Calculated properties

Task: estimate the PET-OMat-S (machine-learned potential) result for sodium indium sulfide (NaInS2) (space group I-42d) (remark: without LO-TO splitting).
Answer: top optical phonon 313 cm-1
As measured, NaInS2 (rhombohedral layered, R-3m) has a highest zone-centre phonon of 293 cm⁻¹ (film, 300 K, Raman).

Q: What does HSE12s give for HfZr2Se6 (space group P-31c)?
A: The calculated smallest direct gap is 1.685 eV.

Task: estimate the rVV10 result for C3F5AuClN (space group P21/m).
Answer: energy of formation -0.96 eV/atom

Q: What does GAM give for NiLaBaSbO6 (space group Cm)?
A: The largest spin moment on one atom is 1.539 μB.

Q: What does DD-PBE0 give for potassium scandium niobium oxide (KSc2NbO6) (space group R3)?
A: The calculated smallest direct gap is 5.518 eV and the median energy of the optical transitions is 9.909 eV.

Q: What does SevenNet-0 (machine-learned potential) give for intermetallic Co5Ni2 (space group C2/m)?
A: The bulk modulus is 160 GPa.

Q: What does r²SCAN give for intermetallic PtCoNi4 (space group Pmmm) (keeping the MnCoNi4 lattice)?
A: The net moment is 0.86 μB/atom.

Task: estimate the PET-OMat-S (machine-learned potential) result for strontium magnesium sulfide (Sr4MgS5) (space group I4/mmm).
Answer: elastic constant C44 27.82 GPa, Poisson's ratio (Hill average) 0.229, longitudinal speed of sound in a polycrystal 5.255 km/s, transverse speed of sound in a polycrystal 3.117 km/s and elastic Debye temperature 346.1 K

Task: estimate the mBEEF result for Ga2InZn3Rh8Ti2 (space group I4/mmm) (remark: doubtful: it includes the strain energy of another functional's geometry).
Answer: energy of formation -0.76 eV/atom

Q: What does MACE-MPA-0 (machine-learned potential) give for zirconium vanadium manganese germanide (Zr2VMnGe2) (space group P-4m2)?
A: The bulk modulus is 136 GPa.

Q: What does PBEsol give for yttrium lutetium scandium oxide (Y3LuSc2O9) (space group P3m1)?
A: The energy of formation is -3.58 eV/atom.

Task: estimate the r²SCAN result for SnCd2GeSb4 (space group Ama2).
Answer: volume 33.6 Å³/atom

Task: estimate the PBEsol result for sodium lithium nickel hydride (Na2LiNiH6) (space group Fm-3m).
Answer: volume 8.8 Å³/atom

Q: What does r2SCAN-L give for lithium barium cobalt hydride (LiBaCoH6) (space group F-43m)?
A: The energy of formation is -0.42 eV/atom.

Q: What does r2SCAN+D3(BJ) give for Hf2TaSe6 (space group R-3) (+1.6% biaxial strain in the (0001) plane)?
A: The density of states within about 0.2 eV of the Fermi level is 0.452 states/eV per atom, the energy relative to the unstrained cell is 5.679 meV/atom and the mean in-plane stress, positive in tension is 2.347 GPa.

Q: What does rMS-RPBEl give for CGa4Cl6O (space group R3m) (at a pressure of 1 GPa)?
A: The hole mass (harmonic mean over directions) is 1.138 m_e.